| Crystal | Space group | System | Method | V/N [Å³/atom] | experiment |
|---|---|---|---|---|---|
| TiNb2TaO8 | Pm | (010) in-plane biaxial strain of +0.8% | DFT (PBEsol) | 11.5 | - |
| zinc-blende ZnS | F-43m | - | DFT (PBE) | 20.2 | volume = 20.51 Å³/atom (diffraction) |
| ScVPSb | P6_3mc | external pressure of 5 GPa | DFT (PBE) | 17.9 | - |
| Ni2SiO4 spinel | - | - | MACE-MPA-0 (machine-learned potential) | 9.6 | volume = 9.30 Å³/atom (296 K, diffraction) |